Simulation summary

vdW-DF3-opt2 predicts that rock-salt LiBr in Fm-3m has a bulk modulus of 29 GPa. Experimentally, it has a bulk modulus of 24.3 GPa (isothermal, static compression).

HSE06+D3 predicts that marcasite-type ruthenium diphosphide in Pnnm, No. 58 has a volume of 13.8 Å³ per atom. In experiments on RuP2 (Pnnm), the volume is 14.42 Å³/atom (diffraction).